crystal, symmetry, system, functional, remark, result, experiment
NiAu7, #225, -, WC, doubtful, density of states within about 0.2 eV of the Fermi energy 0.389 states/eV per atom, -
Ni, I4/mmm, at 4 GPa, WC, -, density of states within about 0.2 eV of the Fermi energy 1.318 states/eV per atom; average electron speed at the Fermi level 3.397 10⁵ m/s; spin polarization near the Fermi level -59.09 %; largest on-site spin moment 0.601 Bohr magnetons, "Ni (Fm-3m) at ambient pressure: ordered moment = 0.62 μB (for Ni, neutron scattering)"
AuAg3In3Ga, #38, "-3% (010) biaxial strain, out-of-plane dimension fixed", PW91, -, density of states within about 0.2 eV of the Fermi energy 0.316 states/eV per atom, -
CuBiN2, #122, -, r2SCAN+rVV10, -, density of states within about 0.2 eV of the Fermi energy 0.400 states/eV per atom, -
CoPtPdMn, Pmmm, -, GGA-PBEsol, not the ground state, density of states within about 0.2 eV of the Fermi energy 1.198 states/eV per atom; average electron speed at the Fermi level 2.832 10⁵ m/s; spin polarization near the Fermi level -33.85 %; largest on-site spin moment 3.531 Bohr magnetons, -
Heusler TiRu2Al, #225, -, BLYP, -, density of states within about 0.2 eV of the Fermi energy 0.914 states/eV per atom; average electron speed at the Fermi level 3.265 10⁵ m/s, -
Zr2CH, #166, -, rVV10, -, density of states within about 0.2 eV of the Fermi energy 0.532 states/eV per atom; average electron speed at the Fermi level 3.997 10⁵ m/s, -
Ti2NbTa2C5, #160, -, r²SCAN, -, density of states within about 0.2 eV of the Fermi energy 0.307 states/eV per atom, -
FeAl, #221, under biaxial strain of +1.2% in the (001) plane, DFT-LDA, -, density of states within about 0.2 eV of the Fermi energy 1.034 states/eV per atom; average electron speed at the Fermi level 3.245 10⁵ m/s; spin polarization near the Fermi level -73.95 %; largest on-site spin moment 0.756 Bohr magnetons; total energy per atom referenced to zero strain 3.194 meV atom⁻¹; mean biaxial stress (tension positive) 3.414 GPa, unstrained FeAl (Pm-3m): ordered moment = 0 μB (for Fe)
Al2MnCu, #123, -, GGA-PBE, -, density of states within about 0.2 eV of the Fermi energy 0.400 states/eV per atom; average electron speed at the Fermi level 4.448 10⁵ m/s; spin polarization near the Fermi level -2.20 %; largest on-site spin moment 2.229 Bohr magnetons, -
Mn2FeNi3, Pmmm, -1% uniaxial strain along [100], GGA-PBE, -, density of states within about 0.2 eV of the Fermi energy 1.186 states/eV per atom; spin polarization near the Fermi level 36.04 %; largest on-site spin moment 2.338 Bohr magnetons, -
Li7Mg, #187, "+2.4% (0001) biaxial strain, out-of-plane dimension fixed", DFT-LDA, -, density of states within about 0.2 eV of the Fermi energy 0.494 states/eV per atom, -
ZrNb3WC5, #160, -, GGA-PBEsol, -, density of states within about 0.2 eV of the Fermi energy 0.315 states/eV per atom, -
Ag6AlSb, #25, uniaxial strain ∥ [010]: -1%, GGA-PBE, -, density of states within about 0.2 eV of the Fermi energy 0.282 states/eV per atom; total energy per atom referenced to zero strain 0.261 meV atom⁻¹; tension-positive uniaxial stress -0.439 GPa, -
Sr2RuSnO6, #123, -, GGA-PBE, doubtful, density of states within about 0.2 eV of the Fermi energy 0.366 states/eV per atom; spin polarization near the Fermi level -1.92 %; largest on-site spin moment 1.049 Bohr magnetons, -
Nb4CNS2, #164, shear strain of +1.2% between the [1-100] and [0001] directions, GGA-PBE, -, density of states within about 0.2 eV of the Fermi energy 0.548 states/eV per atom; total energy per atom referenced to zero strain 0.587 meV atom⁻¹; shear stress component 1.126 GPa, -
Pt2Si, #194, pressure: 16 GPa, rev-vdW-DF2, -, density of states within about 0.2 eV of the Fermi energy 0.451 states/eV per atom, -
ZrTe, #225, -, r²SCAN, -, density of states within about 0.2 eV of the Fermi energy 0.935 states/eV per atom, -
TaSi, Cmmm, -, PW91, -, density of states within about 0.2 eV of the Fermi energy 0.419 states/eV per atom; average electron speed at the Fermi level 8.116 10⁵ m/s, -
TaPtGe, #129, pressure: 2 GPa, GGA-PBE, -, density of states within about 0.2 eV of the Fermi energy 0.672 states/eV per atom, -
Pb2ZrNbO6, #123, uniaxial strain ∥ [001]: +2%, TPSS, -, density of states within about 0.2 eV of the Fermi energy 0.344 states/eV per atom; total energy per atom referenced to zero strain 4.348 meV atom⁻¹; tension-positive uniaxial stress 5.033 GPa, -
nickeline (NiAs), #194, under biaxial strain of -1% in the (0001) plane, GGA-PBE, -, density of states within about 0.2 eV of the Fermi energy 0.566 states/eV per atom; mean biaxial stress (tension positive) -2.158 GPa, -
TiPtTe4, #10, -, r2SCAN+rVV10, -, density of states within about 0.2 eV of the Fermi energy 0.453 states/eV per atom; spin polarization near the Fermi level 38.23 %; largest on-site spin moment 0.241 Bohr magnetons, -
CdMnO2, R-3m, +0.75% biaxial strain in the (0001) plane, revPBE, not the ground state; doubtful, density of states within about 0.2 eV of the Fermi energy 0.146 states/eV per atom; spin polarization near the Fermi level 85.01 %, -